Simulation summary

| compound | space group | case | method | remark | result | measured |
|---|---|---|---|---|---|---|
| Ge1 N1 O2 | Pm, No. 6 | - | evGW0@r2SCAN | - | calculated largest energy gap near the Fermi level 6.471 eV; calculated electronic gap between occupied and empty levels 6.471 eV | - |
| cinnabar-type HgO | - | Be-on-Hg substitution (Be$_{\mathrm{Hg}}$), 16.7% Be | GW (G0W0@r2SCAN) | - | calculated largest energy gap near the Fermi level 2.681 eV; calculated electronic gap between occupied and empty levels 2.681 eV | undoped HgO (Pnma): band gap = 2.2 eV (at an unstated temperature) |
| brownmillerite Ca$_{2}$Al$_{2}$O$_{5}$ | - | S-on-O substitution (S$_{\mathrm{O}}$) (site 3 of 3), 1 in 20 | HSE | - | calculated largest energy gap near the Fermi level 5.371 eV; calculated electronic gap between occupied and empty levels 5.371 eV | - |
| As2 Ge2 Te5 | P-3m1, No. 164 | Cl-on-Te substitution (Cl$_{\mathrm{Te}}$) (next to 3 As), 20% Cl | HSE | doubtful: the k-mesh, or the interpolation on it, may be too coarse | calculated largest energy gap near the Fermi level 0.508 eV | - |
| ordered Sn$_{0.5}$Ge$_{0.125}$Si$_{0.375}$ | Amm2, No. 38 | - | r2SCAN+D3(BJ)-ATM | - | calculated largest energy gap near the Fermi level 0.261 eV; calculated electronic gap between occupied and empty levels 0.261 eV | - |
| Mg2CdZn2O5 | C2 | neutral Zn vacancy, 30-atom cell | HSE | - | calculated largest energy gap near the Fermi level 2.064 eV; calculated electronic gap between occupied and empty levels 0.134 eV; total spin moment m$_{s}$ of the cell 2 Bohr magnetons; largest single-site spin moment (m$_{max}$) 0.572 Bohr magnetons | - |
| Cd2 Ge1 Se4 | I-4, No. 82 | P-on-Se substitution (P$_{\mathrm{Se}}$), 1 in 20 | HSE12 | - | calculated largest energy gap near the Fermi level 1.779 eV; calculated electronic gap between occupied and empty levels 1.779 eV; total spin moment m$_{s}$ of the cell 1 Bohr magnetons; largest single-site spin moment (m$_{max}$) 0.467 Bohr magnetons | - |
| BaS | R-3m | neutral S interstitial, under +0.8% of biaxial strain in the (111) plane, 32-atom cell | evGW0@r2SCAN | - | calculated largest energy gap near the Fermi level 3.104 eV; calculated electronic gap between occupied and empty levels 3.104 eV | undoped BaS (rock salt, Fm-3m): band gap = 3.78 eV (indirect) |
| InGa2AlP4 | Amm2 | neutral Al-on-In antisite (site 1 of 2), 32-atom cell | WC | - | calculated largest energy gap near the Fermi level 1.326 eV; calculated electronic gap between occupied and empty levels 1.326 eV | - |
| Rb6HgS4 | P63mc | Au substituting for Hg, 1 in 4 | GGA-PBEsol | - | calculated largest energy gap near the Fermi level 1.160 eV; calculated electronic gap between occupied and empty levels 0.000 eV | - |
| Mo3 S2 Te6 W1 | Imm2, No. 44 | neutral missing Te atom (v$_{\mathrm{Te}}$) (next to 3 Mo), 24-atom cell | HSE | - | calculated largest energy gap near the Fermi level 0.497 eV; calculated electronic gap between occupied and empty levels 0.497 eV; total spin moment m$_{s}$ of the cell 2 Bohr magnetons; largest single-site spin moment (m$_{max}$) 0.925 Bohr magnetons | - |
| orthorhombic AgCNS | - | - | TPSSh | - | calculated largest energy gap near the Fermi level 3.313 eV; calculated electronic gap between occupied and empty levels 3.313 eV | AgCNS (C2/c): band gap = 3.4 eV (powder, nanostructure, diffuse reflectance) |
| Ga8 S4 Se1 Te3 | P1, No. 1 | neutral Te interstitial (Te$_{\mathrm{i}}$), 32-atom cell | HSE06+D3(BJ) | - | calculated largest energy gap near the Fermi level 1.060 eV; calculated electronic gap between occupied and empty levels 1.060 eV | - |
| chalcopyrite ZnSnAs$_{2}$ | I-42d, No. 122 | Fe-on-Zn substitution (Fe$_{\mathrm{Zn}}$), 1 in 8 | r2SCAN+rVV10 | - | calculated largest energy gap near the Fermi level 0.214 eV; calculated electronic gap between occupied and empty levels 0.214 eV | undoped ZnSnAs2 (I-42d): band gap = 0.7 eV |
| Ag1 Ba1 Bi1 Te3 | P2$_{1}$/m, No. 11 | - | GW (G0W0@PBEsol) | - | calculated largest energy gap near the Fermi level 1.263 eV; calculated electronic gap between occupied and empty levels 1.263 eV | - |
| alpha-FeSO$_{4}$ | - | - | r2SCAN+rVV10 | - | calculated largest energy gap near the Fermi level 0.818 eV; calculated electronic gap between occupied and empty levels 0.818 eV | - |
| Al1 B3 Ca1 O7 | Cmme, No. 67 | - | LDA | - | calculated largest energy gap near the Fermi level 5.166 eV; calculated electronic gap between occupied and empty levels 5.166 eV | - |
| Ga1 Mg1 Nb1 Os1 | F-43m, No. 216 | Sc-on-Mg substitution (Sc$_{\mathrm{Mg}}$), 1 in 8 | GGA-PBEsol | - | calculated largest energy gap near the Fermi level 0.279 eV; calculated electronic gap between occupied and empty levels 0.000 eV | - |
| InGaSTe | - | sheet | r2SCAN+D4 | - | calculated largest energy gap near the Fermi level 1.977 eV; calculated electronic gap between occupied and empty levels 1.977 eV | - |
| As1 Ga3 P2 | Pmn2$_{1}$, No. 31 | neutral missing Ga atom (v$_{\mathrm{Ga}}$) (next to 1 As and 3 P), 24-atom cell | LDA | - | calculated largest energy gap near the Fermi level 0.614 eV; calculated electronic gap between occupied and empty levels 0.000 eV | - |
| wolframite-type InVO4 | P2/c | Ag substituting for In, 1 in 4 | HSE | - | calculated largest energy gap near the Fermi level 1.487 eV; calculated electronic gap between occupied and empty levels 0.461 eV | - |
| Al2 In5 P4 Sb3 | Cm, No. 8 | - | M11 | - | calculated largest energy gap near the Fermi level 4.395 eV; calculated electronic gap between occupied and empty levels 4.395 eV | - |
| Al2 B2 Ca1 O7 | R32, No. 155 | - | r²SCAN | - | calculated largest energy gap near the Fermi level 5.381 eV; calculated electronic gap between occupied and empty levels 5.381 eV | - |
| Pb6 S1 Se2 Te3 | P1, No. 1 | neutral missing Pb atom (v$_{\mathrm{Pb}}$) (next to 2 Se and 4 Te), 24-atom cell | r²SCAN | - | calculated largest energy gap near the Fermi level 0.846 eV; calculated electronic gap between occupied and empty levels 0.000 eV | - |
| Sb2 Se4 V1 | C2/m, No. 12 | neutral missing vanadium atom (Va$_{\mathrm{V}}$) (site 2 of 2), 28-atom cell | EV93 | - | calculated largest energy gap near the Fermi level 0.223 eV; calculated electronic gap between occupied and empty levels 0.000 eV | - |
| Cd2 S1 Se2 Zn1 | Cmc2$_{1}$, No. 36 | Mg-on-Zn substitution (Mg$_{\mathrm{Zn}}$), 1 in 6 | RS-DDH | - | calculated largest energy gap near the Fermi level 2.149 eV; calculated electronic gap between occupied and empty levels 2.149 eV | - |
| PtGeS2Se | C2/m | P substituting for S (2-fold site), 12.5% P | GW (G0W0@r2SCAN) | - | calculated largest energy gap near the Fermi level 0.657 eV; calculated electronic gap between occupied and empty levels 0.633 eV | - |
| C1 Mg1 N2 | R-3m, No. 166 | Te-on-Mg substitution (Te$_{\mathrm{Mg}}$), 1 in 8 | DSH | - | calculated largest energy gap near the Fermi level 3.781 eV; calculated electronic gap between occupied and empty levels 3.781 eV | - |
| Ba1 O3 Ti1 | Amm2, No. 38 | - | LDA | - | calculated largest energy gap near the Fermi level 2.169 eV; calculated electronic gap between occupied and empty levels 2.169 eV | Ba1 O3 Ti1 (P4mm): band gap = 3.2 eV (undoped) |
| TiS3 | P21/m | In substituting for S (site 1 of 3), 1 in 24 | HSE | - | calculated largest energy gap near the Fermi level 0.774 eV; calculated electronic gap between occupied and empty levels 0.000 eV | TiS3 (P21/m): optical gap = 1.07 eV (at an unstated temperature, from the photocurrent's spectrum, on interconnected ribbons) |
| Zn3Al2Se6 | R3 | In substituting for Zn, 16.7% In | PBEsol0 | doubtful: the moment doesn't fit the electron count, so bands are partly filled on this k-mesh | calculated largest energy gap near the Fermi level 1.661 eV; calculated electronic gap between occupied and empty levels 0.000 eV; total spin moment m$_{s}$ of the cell 0.750 Bohr magnetons; largest single-site spin moment (m$_{max}$) 0.218 Bohr magnetons | - |
| ordered Ga$_{0.75}$Al$_{0.25}$N | Pmm2, No. 25 | O-on-N substitution (O$_{\mathrm{N}}$) (next to 1 Al and 3 Ga), 1 in 16 | r2SCAN+D3(BJ)-ATM | - | calculated largest energy gap near the Fermi level 2.422 eV; calculated electronic gap between occupied and empty levels 0.000 eV | Ga0.75Al0.25N (alloy, amorphous): optical gap = 4.1 eV (film, from transmission cutoff near 300 nm, UV-visible transmission) |